Calculated properties

Compound & Space group & Case & Theory & Remark & Static dielectric constant ε0 & observed \\
\hline
Li2CdSnTe2Se2 & Fmm2, no. 42 & - & DFT (PBEsol) & doubtful & 10 & - \\
RbBiSTe & R3m, no. 160 & - & DFT (PBEsol) & - & 31 & - \\
cesium rubidium potassium hydride (CsRb2KH4) & P4/mmm, no. 123 & - & r2SCAN meta-GGA & - & 12 & - \\
scandium indium aluminum nitride (ScIn2AlN4) & C2/m, no. 12 & - & DFT (PBEsol) & - & 41 & - \\
rock salt baria & - & - & r2SCAN meta-GGA & - & 59 & static permittivity 34 (dielectric measurement up to radio frequencies) \\
ilmenite-type zinc metatitanate & - & (0001) plane strained biaxially by +2.4%, remaining dimensions unchanged & SG4 & - & 33 & unstrained ZnTiO3 (R-3): static permittivity 19 (microwave dielectric resonator) \\
InAl3P2As2 & R3m, no. 160 & at a pressure of 4 GPa & r2SCAN meta-GGA & - & 10 & - \\
LaNbO4 & I41/a & - & DFT (PBEsol) & - & 18 & LaNbO4 (phase not stated): static permittivity 19.3 (ceramic, sintered at 1250 C) \\
Mg2TeS & Pm & - & DFT (PBEsol) & - & 8 & - \\
cesium potassium selenide (CsKSe) & C2/m, no. 12 & with the lattice vectors of CsTlSe & DFT (PBEsol) & - & 6 & - \\
Na2ClI & I-42d & - & DFT (PBEsol) & - & 4 & - \\
InAlB2N4 & I-42m, no. 121 & - & DFT (PBEsol) & - & 14 & - \\
SrNiTeO6 & P312 & +3.6% biaxial strain in the (0001) plane & r2SCAN meta-GGA & - & 11 & - \\
InAl3P4 & P3m1 & +6.75% shear strain between [0001] and [1-100] & r2SCAN meta-GGA & - & 10 & - \\
CsRbHfBr6 & I-4 & - & r2SCAN meta-GGA & doubtful & 8 & - \\
indium aluminum gallium nitride (InAl3Ga2N6) & Cm, no. 8 & - & r2SCAN+D3(BJ) & - & 9 & - \\